DFT results

Al2B3N5 (space group R3m), neutral vacancy on the Al sublattice (site 1 of 2), 40-atom cell / PBEsol (remark: doubtful: the moment doesn't fit the electron count, so bands are partly filled on this k-mesh) / calculated largest Eg near the Fermi energy 2.317 eV / calculated ε(lowest unoccupied) − ε(highest occupied) 0.000 eV
4H-zinc(II) sulfide (space group P63mc), P dopant on a S site (site 1 of 2), 1 in 16 / HSE03 / calculated largest Eg near the Fermi energy 2.798 eV / calculated ε(lowest unoccupied) − ε(highest occupied) 0.000 eV [experiment: undoped ZnS (4H, P63mc): band gap = 3.85 eV]
tetragonal germanium oxide, In dopant on a Ge site, 1 in 8 / PBEsol / calculated largest Eg near the Fermi energy 1.451 eV / calculated ε(lowest unoccupied) − ε(highest occupied) 0.000 eV [experiment: undoped GeO2 (rutile, P42/mnm): band gap = 4.6 eV]
HfSn2SiO8 (space group Cmm2), neutral vacancy on the O sublattice (site 1 of 4), 24-atom cell / HSE06@PBE / calculated largest Eg near the Fermi energy 2.493 eV / calculated ε(lowest unoccupied) − ε(highest occupied) 2.493 eV
AgAlTe2 (silver aluminium telluride) (space group I-42d) / r²SCANh / calculated largest Eg near the Fermi energy 2.181 eV / calculated ε(lowest unoccupied) − ε(highest occupied) 2.181 eV [experiment: band gap = 2.3 eV]
Al4Ga3P5As2 (space group R3m), Pb dopant on an Al site (site 4 of 4), 8.33% Pb / PBE+D3(BJ) / calculated largest Eg near the Fermi energy 0.326 eV / calculated ε(lowest unoccupied) − ε(highest occupied) 0.000 eV
NaBiF2Br2 (space group P4mm), under +2% of biaxial strain in the (001) plane / HSE03 / calculated largest Eg near the Fermi energy 2.402 eV / calculated ε(lowest unoccupied) − ε(highest occupied) 2.402 eV
Hf3ZrO8 (space group I-42m), neutral vacancy on the O sublattice (next to 2 Hf), 24-atom cell / PBE0 / calculated largest Eg near the Fermi energy 3.160 eV / calculated ε(lowest unoccupied) − ε(highest occupied) 2.774 eV
Sc2GaAlO6 (space group Cm), neutral vacancy on the O sublattice (next to 2 Al and 1 Sc), 30-atom cell / r²SCANh / calculated largest Eg near the Fermi energy 2.355 eV / calculated ε(lowest unoccupied) − ε(highest occupied) 2.171 eV
LaYTa2O8 (space group P2) / HSE06@PBE / calculated largest Eg near the Fermi energy 5.858 eV / calculated ε(lowest unoccupied) − ε(highest occupied) 5.858 eV
ZnZrF6 (zinc hexafluorozirconate) (space group Fm-3m), O dopant on a F site, 16.7% O / PBE / calculated largest Eg near the Fermi energy 5.115 eV / calculated ε(lowest unoccupied) − ε(highest occupied) 0.000 eV
ZnSnSi2O7 (space group C2) / HSE06+D3(BJ) / calculated largest Eg near the Fermi energy 4.991 eV / calculated ε(lowest unoccupied) − ε(highest occupied) 4.991 eV
GaAlSb2 (space group P3m1) / PBE+D3 / calculated largest Eg near the Fermi energy 0.454 eV / calculated ε(lowest unoccupied) − ε(highest occupied) 0.454 eV
PbSnTe2 (space group P-1) / r2SCAN / calculated largest Eg near the Fermi energy 0.559 eV / calculated ε(lowest unoccupied) − ε(highest occupied) 0.559 eV
spinel CdGa2O4 (space group Fd-3m), N substituting for O, 12.5% N / PBE / calculated largest Eg near the Fermi energy 0.790 eV / calculated ε(lowest unoccupied) − ε(highest occupied) 0.000 eV [experiment: undoped CdGa2O4 (Fd-3m): band gap = 3.5 eV (powder, diffuse reflectance)]
zinc-blende ZnTe, Cd dopant on a Zn site, 1 in 16 / HSE06 / calculated largest Eg near the Fermi energy 1.993 eV / calculated ε(lowest unoccupied) − ε(highest occupied) 1.993 eV [experiment: undoped ZnTe (F-43m): band gap = 2.26 eV]